GeSi5 [P3m1] | DFT-PBE | elastic constant C33: 179.8 GPa | elastic constant C44: 54.66 GPa | Poisson's ratio (Hill average): 0.210 | Vickers hardness (empirical estimate): 9.104 GPa | longitudinal speed of sound in a polycrystal: 7.636 km/s | transverse speed of sound in a polycrystal: 4.626 km/s
CsBa₂PCl₂ [P6̄m2] | DFT (LDA) | elastic constant C33: 51.07 GPa | elastic constant C44: 15.09 GPa | Poisson's ratio (Hill average): 0.304 | longitudinal speed of sound in a polycrystal: 3.395 km/s | transverse speed of sound in a polycrystal: 1.802 km/s | elastic Debye temperature: 184.8 K
TaNbSe₈ [P422] | DFT-PBEsol | elastic constant C33: 133.7 GPa | elastic constant C44: 25.21 GPa
CdZnTe₂ [R3m] | DFT (LDA) | elastic constant C33: 88.10 GPa | elastic constant C44: 16.88 GPa | Poisson's ratio (Hill average): 0.329 | longitudinal speed of sound in a polycrystal: 3.545 km/s | transverse speed of sound in a polycrystal: 1.791 km/s | elastic Debye temperature: 192.3 K
rhombohedral In₂O₃ | DFT-PBE | elastic constant C33: 198.0 GPa | elastic constant C44: 55.52 GPa
AuGa2 [P-3m1] | DFT-PBE | elastic constant C33: 151.2 GPa | elastic constant C44: 41.09 GPa | Poisson's ratio (Hill average): 0.343 | longitudinal speed of sound in a polycrystal: 3.111 km/s | transverse speed of sound in a polycrystal: 1.520 km/s | elastic Debye temperature: 191.4 K [expt.: AuGa2 (Fm-3m): Debye temperature 192 K (calorimetric, specific heat at 1.4-4.2 K)]
2H-SiC [P63mc], started as wurtzite | GFN1-xTB (tight binding) | elastic constant C33: 469.4 GPa | elastic constant C44: 107.4 GPa | Poisson's ratio (Hill average): 0.231 | Vickers hardness (empirical estimate): 20.07 GPa | longitudinal speed of sound in a polycrystal: 11.37 km/s | transverse speed of sound in a polycrystal: 6.721 km/s [expt.: SiC (hexagonal, P63mc): Vickers hardness 2500 kgf/mm² (load 50-1000 g); SiC (phase not stated): Poisson's ratio 0.14 (ceramic grade SiC-2), longitudinal speed of sound 12099 m/s (ceramic), transverse speed of sound 7485 m/s (ceramic)]
YSc2InN4 [I4/mmm] | DFT-PBE | elastic constant C33: 303.9 GPa | elastic constant C44: 122.9 GPa | Poisson's ratio (Hill average): 0.233 | longitudinal speed of sound in a polycrystal: 7.582 km/s | transverse speed of sound in a polycrystal: 4.472 km/s | elastic Debye temperature: 630.7 K
hcp K [P63/mmc] | DFT-PBEsol | elastic constant C33: 7.41 GPa | elastic constant C44: 1.05 GPa
RbO₃Cl [R3m] | DFT-r2SCAN | elastic constant C33: 21.59 GPa | elastic constant C44: 13.15 GPa | Poisson's ratio (Hill average): 0.261 | longitudinal speed of sound in a polycrystal: 3.310 km/s | transverse speed of sound in a polycrystal: 1.882 km/s | elastic Debye temperature: 240.7 K
NbSi5C6 [P3m1] | GFN1-xTB (tight binding) | elastic constant C33: 369.3 GPa | elastic constant C44: 73.28 GPa | Poisson's ratio (Hill average): 0.268 | longitudinal speed of sound in a polycrystal: 9.348 km/s | transverse speed of sound in a polycrystal: 5.266 km/s | elastic Debye temperature: 768.1 K
cinnabar-type HgSe [P3₂21] | PBE+D3(BJ) | elastic constant C33: 54.12 GPa | elastic constant C44: 19.38 GPa | Poisson's ratio (Hill average): 0.284 [expt.: HgSe (F-43m): Poisson's ratio 0.361 (isotropic average of measured elastic constants)]